Calculated properties

Q: What does WC give for AuCaSi$_{3}$ in I4mm, tetragonal?
A: The computed VBM–CBM gap is 0.00 eV.

Q: What does r2SCAN+D3(BJ) give for Pt$_{2}$HfSe$_{5}$Te in P3m1, trigonal (biaxially strained by -0.8% in the (0001) plane)?
A: The ε$_{zz}$ (z normal to the (0001) plane) is 1.321 %.

Task: estimate the hybrid DFT (HSE06) result for Be2HgZn3O6 in P3m1.
Answer: enthalpy of formation -1.56 eV per atom

Q: What does DFT (r2SCAN) give for ZnAuNiY in R3m, rhombohedral (biaxially strained by +0.75% in the (0001) plane)?
A: The ε$_{zz}$ (z normal to the (0001) plane) is -0.945 %.

Q: What does hybrid DFT (HSE06) give for TiAl3Co4 in Im-3m?
A: The K$_{0}$ is 205 GPa.

Q: What does DFT (r2SCAN) give for ordered NbAs$_{0.125}$P$_{0.875}$ in Cmm2, orthorhombic (biaxially strained by -0.8% in the (010) plane)?
A: The a-axis lattice constant is 6.648 Å, the unit-cell parameter b is 6.765 Å, the c lattice constant is 11.39 Å, the density ρ is 6.710 g/cm³, the average distance from each atom to its closest neighbor is 2.533 Å and the shortest center-to-vertex distance in the P coordination polyhedron is 2.522 Å.

Task: estimate the DFT-PBEsol result for Ga$_{2}$SrSe$_{2}$Te$_{2}$ in Cccm, orthorhombic (remark: doubtful).
Answer: average electronic part of the relative permittivity 8.296, average lattice thermal conductivity at 300 K 1.394 W/(m K), orientation-averaged phonon thermal conductivity at 300 K for isotopically pure material 1.411 W/(m K) and orientationally averaged refractive index in the long-wavelength limit 2.880

Task: estimate the WC result for Mn2CoAl in F-43m.
Answer: largest local magnetic moment (spin contribution) 2.836 Bohr magnetons

Q: What does hybrid DFT (HSE06) give for BiAuTe$_{2}$ in R-3m, rhombohedral (at the lattice parameters of InBiTe$_{2}$)?
A: The computed VBM–CBM gap is 0.00 eV.

Q: What does HISS give for ordered Ge$_{0.1}$Sn$_{0.9}$ in R3m, rhombohedral (under biaxial strain of +3% in the (0001) plane, other dimensions fixed)?
A: The density of electronic states g(E) within roughly 0.2 eV on either side of the Fermi level is 0.043 states/eV per atom, the E(ε) − E(0) is 21.62 meV per atom and the direction-averaged in-plane stress σ$_{ip}$ (positive for tension) is 3.240 GPa.

Task: estimate the PET-OMat-S (machine-learned potential) result for Au$_{2}$InAsS$_{4}$ in P1, triclinic (under 6 GPa).
Answer: cell volume per atom 20.5 Å3/atom

Task: estimate the PET-OMat-S+D3(BJ) (machine-learned potential) result for Zn$_{2}$Ge$_{2}$P$_{3}$Sb in C2, monoclinic.
Answer: cell volume per atom 21.6 Å3/atom

Task: estimate the DFT-PBEsol result for NbBaSbO$_{6}$ in Cm, monoclinic.
Answer: enthalpy of formation -2.33 eV per atom

Task: estimate the DFT (r2SCAN) result for Zr3CN2 in Immm.
Answer: density ρ 7.001 g/cm³, average distance from each atom to its closest neighbor 2.304 Å, a-axis lattice constant 3.274 Å, unit-cell parameter b 4.620 Å, c lattice constant 9.838 Å and avg. NN distance at the Zr site (6 neighbors) 2.315 Å

Q: What does DFT-PBEsol give for AlInMgSe$_{4}$ in I-4, tetragonal?
A: The cell volume per atom is 26.7 Å3/atom.

Q: What does hybrid DFT (HSE06) give for ScPtNiCu in Pmmm?
A: The cell volume per atom is 14.1 Å3/atom.

Q: What does DFT-PBEsol give for TiMg in P4/nmm (remark: doubtful)?
A: The density of electronic states g(E) within roughly 0.2 eV on either side of the Fermi level is 0.576 states/eV per atom and the average band velocity magnitude at E$_{F}$ is 2.879 10⁵ m/s.

Q: What does DFT (r2SCAN) give for Ru$_{2}$Ni$_{2}$Sr$_{2}$Si$_{3}$Ge in C2, monoclinic?
A: The cell volume per atom is 17.7 Å3/atom.

Q: What does PET-OMat-S (machine-learned potential) give for WPtCu in P4/nmm?
A: The Voigt–Reuss–Hill shear modulus is 85.51 GPa, the Young's modulus E in the Hill approximation is 226.6 GPa, the elastic constant C$_{11}$ is 397.4 GPa, the elastic constant C$_{12}$ is 126.8 GPa, the elastic constant C$_{13}$ is 159.8 GPa and the elastic constant C$_{33}$ is 273.9 GPa.

Task: estimate the MS1 result for InPt$_{2}$Sc$_{3}$ in P4/mmm, tetragonal.
Answer: density of electronic states g(E) within roughly 0.2 eV on either side of the Fermi level 0.545 states/eV per atom

Experimentally, unstrained Cu2O (cuprite, Pn-3m) has a band gap of 2.17 eV.
Q: What does DFT-PBEsol give for Cu2O in Pn-3m (+3% biaxial strain in the (110) plane)?
A: The computed lowest direct bandgap is 0.419 eV.

Q: What does MACE-MPA-0 (machine-learned potential) give for MgC$_{2}$ in P4$_{2}$/mnm, tetragonal (biaxially strained by +1.6% in the (110) plane)?
A: The E(ε) − E(0) is 4.270 meV per atom and the direction-averaged in-plane stress σ$_{ip}$ (positive for tension) is 3.152 GPa.

In the lab, unstrained TiS3 (P21/m) shows an optical gap of 1.0 eV (rounded literature value).
Q: What does HSE06+D3(BJ) give for TiS$_{3}$ in Cmcm, orthorhombic (biaxially strained by -1.5% in the (010) plane)?
A: The computed lowest direct bandgap is 0.862 eV, the E(ε) − E(0) is 5.489 meV per atom and the direction-averaged in-plane stress σ$_{ip}$ (positive for tension) is -3.010 GPa.

Task: estimate the DFT (r2SCAN) result for NiIrBaAs$_{2}$ in I-4m2, tetragonal.
Answer: density of electronic states g(E) within roughly 0.2 eV on either side of the Fermi level 0.863 states/eV per atom

Q: What does hybrid DFT (HSE06) give for ZnBa$_{4}$O$_{5}$ in I4, tetragonal?
A: The density ρ is 6.001 g/cm³, the average distance from each atom to its closest neighbor is 2.347 Å, the a-axis lattice constant is 8.112 Å, the c lattice constant is 5.842 Å and the avg. NN distance at the Ba site (6 neighbors) is 2.769 Å.

Q: What does hybrid DFT (HSE06) give for tetragonal Heusler Rh$_{2}$FeSb?
A: The enthalpy of formation is -0.56 eV per atom.

Q: What does r2SCAN+D3(BJ) give for Hf3SSe4Te in P3m1?
A: The a-axis lattice constant is 3.761 Å, the c lattice constant is 18.80 Å, the density ρ is 7.290 g/cm³, the average distance from each atom to its closest neighbor is 2.662 Å, the shortest center-to-vertex distance in the Te coordination polyhedron is 2.868 Å and the maximum first-shell Te–neighbour separation r$_{max}$ is 2.868 Å.

Task: estimate the TPSS result for Ca2CuO3 in Immm (+1.5% uniaxial strain along [001]).
Answer: density of electronic states g(E) within roughly 0.2 eV on either side of the Fermi level 0.123 states/eV per atom

Task: estimate the rVV10 result for Ga$_{3}$InTe$_{3}$S in P3m1, trigonal (under 1.5 GPa) (remark: without LO-TO splitting).
Answer: maximum zone-center phonon frequency (no LO-TO splitting) 278 cm⁻¹

Q: What does DFT (r2SCAN) give for AlB$_{7}$P$_{8}$ in P3m1, trigonal?
A: The cell volume per atom is 12.7 Å3/atom.

Task: estimate the hybrid DFT (HSE06) result for Sn$_{3}$Bi$_{2}$P$_{6}$ in R3m, rhombohedral.
Answer: computed VBM–CBM gap 0.00 eV

Q: What does DFT (r2SCAN) give for Pt8Ag in I4/mmm?
A: The density of electronic states g(E) within roughly 0.4 eV on either side of the Fermi level is 1.312 states/eV per atom.